Simulation summary

Crystal & Space group & Case & Method & Remark & Result & observed \\
\hline
rhombohedral ordered Ge$_{0.75}$Si$_{0.25}$ & R3m & (11$\bar{2}$0) surface, hydrogen-terminated film, 6.0 Å thick & HSE06@PBE & - & ionization potential (IP) 5.0 eV & - \\
alpha-cristobalite SiO2 & P43212 & Sb substituting for Si, 1 in 8 & PBE & - & total magnetization of the cell 1 μ_B; largest local magnetic moment (spin contribution) 0.466 μ_B & - \\
MoTaO4 & P-421m & - & PBEsol & doubtful: it includes the strain energy of another functional's geometry & formation energy -2.3 eV per atom & - \\
trigonal ordered Si$_{0.5}$Ge$_{0.5}$ & P$\bar{3}$m1 & point defect V$_{Ge}^{0}$ (next to 4 Ge), Si-rich chemical potentials, 32 atoms per supercell, biaxial ε$_{∥}$ = -1.2% in (0001) & PBEsol & - & energy of formation 2.0 eV & - \\
half-Heusler VCoSb & - & point defect Vac$_{V}^{0}$, 24-atom supercell, elemental reference states & PET-OMat-S (machine-learned potential) & - & energy of formation -0.2 eV & - \\
orthorhombic AlCu & Pmmn & (001) surface, 10.3 Å slab & PBE & - & mean nearest-neighbour distance 2.586 Å; distance between the top and bottom atomic planes of the slab 8.980 Å; minimum interatomic distance 2.584 Å & - \\
rhombohedral ordered Mg$_{0.5}$Zn$_{0.5}$Se & R$\bar{3}$m & point defect P$_{Se}$, 1 out of 26 & r2SCAN+rVV10 & doubtful: it includes the strain energy of another functional's geometry & substitution energy 2.4 eV & - \\
m-hafnium oxide & - & (010) surface, 10.3 Å slab & HSE06@PBE & - & ionization potential (IP) 4.8 eV & - \\
monoclinic Ga$_{3}$PAsSb & Cm & - & PET-MAD-S 1.6 (machine-learned potential) & - & frequency of the lowest Γ-point optical mode (negative values denote imaginary frequencies) 71.61 1/cm & - \\
HSnPO3 & Cc & - & r2SCAN+rVV10 & - & length of lattice vector a 7.038 Å; lattice parameter b 12.04 Å; unit-cell parameter c 4.643 Å; mass density 3.995 g/cm^3; mean nearest-neighbour distance 1.588 Å; angle β between the conventional lattice vectors a and c 122.9 degrees & a = 7.076, b = 12.347, c = 4.682 Å (295 K, X-ray diffraction, on the paper's own axes) \\
monoclinic La$_{2}$LuScO$_{6}$ & Pm & - & r²SCAN & - & average electron effective mass 0.70 m_0 & - \\
CdZn7S8 & P3m1 & Ag substituting for Cd, 1 in 4 & r²SCAN & doubtful: the moment doesn't fit the electron count, so bands are partly filled on this k-mesh & total magnetization of the cell 0.778 μ_B; largest local magnetic moment (spin contribution) 0.132 μ_B & - \\
orthorhombic MgCdZn$_{2}$Te$_{4}$ & Pmm2 & - & PBEsol & - & V/N 31 Å³ per atom & - \\
rhombohedral NaNCO & R3m & - & r²SCAN & - & length of lattice vector a 3.560 Å; unit-cell parameter c 15.07 Å; mass density 1.958 g/cm^3; mean nearest-neighbour distance 1.504 Å; minimum interatomic distance 1.186 Å & a = 3.576, c = 15.1 Å, density 1.937 g/cm³ (F5_1 type) \\
tetragonal Y$_{2}$Si$_{3}$N$_{4}$O$_{3}$ & P$\bar{4}$2$_{1}$m & (100) surface, 11.5 Å slab & PBE & - & electron affinity 2.9 eV & - \\
aurostibite (gold diantimonide) & - & (001) surface, 13.6 Å slab & revPBE & - & calculated band gap 0.0 eV & bulk AuSb2 (Pa-3): band gap 0 eV (a metal, no gap) \\
cubic BaSrGaVO$_{6}$ & F$\bar{4}$3m & - & PBEsol & - & V/N 12 Å³ per atom & - \\
orthorhombic TiMo$_{2}$ & Fmmm & (010) surface, 4.6 Å slab & r²SCAN & doubtful: it includes the strain energy of another functional's geometry & surface formation energy 2.6 J m-2 & - \\
trigonal ordered Mg$_{0.5}$Zn$_{0.5}$O & P3m1 & point defect Fe$_{Zn}$ (site 3 of 3), 1 out of 9 & PBEsol & doubtful & substitution energy 1.5 eV & - \\
triclinic InGa$_{2}$Al$_{3}$N$_{6}$ & P1 & - & HSE03 & - & calculated band gap 3.0 eV & - \\
Ga4AlAs5 & Imm2 & neutral As vacancy (next to 2 Al and 2 Ga), 30-atom cell & PBE & doubtful & total magnetization of the cell 0.338 μ_B; largest local magnetic moment (spin contribution) 0.088 μ_B & - \\
Li5VP2O9 & I4/mcm & - & r²SCAN & - & largest local magnetic moment (spin contribution) 1.889 μ_B & - \\
hexagonal NaHg$_{2}$ & P6/mmm & (10$\bar{1}$0) surface, 17.9 Å slab & revPBE & - & calculated band gap 0.0 eV & bulk NaHg2 (hexagonal, P6/mmm): band gap 0 eV (a metal, no gap) \\
rhombohedral Hf$_{4}$N$_{3}$ & R3m & point defect V$_{Hf}^{0}$ (site 1 of 4), 28-atom simulation cell & PBEsol & - & average outward displacement of the defect's nearest neighbors 0.092 Å; max. displacement of host atoms 0.098 Å & - \\
Mo2S3Se & P-1 & Fe substituting for Mo (next to 4 S and 2 Se), 1 in 8 & PBE+D3(BJ) & - & total magnetization of the cell 2.006 μ_B; largest local magnetic moment (spin contribution) 1.731 μ_B & - \\
Cu2Sb-type manganese aluminum germanide & - & (100) surface, 5.8 Å slab & PBEsol & - & magnetization M 0.8 μB per atom & - \\
tetragonal Ge$_{5}$HfN$_{8}$ & I$\bar{4}$ & - & SCAN & - & calculated widest band gap in the vicinity of the Fermi level 1.832 eV; calculated energy separation between the highest filled and lowest empty states 1.832 eV & - \\
rock-salt ZnO & Fm-3m & (001) surface, 6.5 Å film & PBE & - & surface formation energy 0.6 J m-2 & - \\
hexagonal lithium iodate & P6$_{3}$ & point defect W$_{I}$, 1 out of 6 & PBE & - & average of the 3 shortest interatomic distances from the doping site 1.806 Å; relative change in volume per atom 1.916 % & - \\
rhombohedral PdNi & R$\bar{3}$m & (11$\bar{2}$0) surface, 6.6 Å slab & PBE & - & magnetization M 0.5 μB per atom & - \\
orthorhombic MoGeO$_{4}$ & Cmmm & (010) surface, 10.1 Å slab & AM05 & not the ground state & mean density of states in a window of roughly ±0.2 eV centred on E$_{F}$ 0.501 states/eV per atom; near-E$_{F}$ spin polarization 17.24 %; largest local magnetic moment (spin contribution) 0.931 μ_B & - \\
monoclinic ordered Sn$_{0.5}$Ge$_{0.25}$Si$_{0.25}$ & C2/m & - & PET-OMAD-S (machine-learned potential) & without LO-TO splitting & highest optical phonon frequency at Γ 382 1/cm & - \\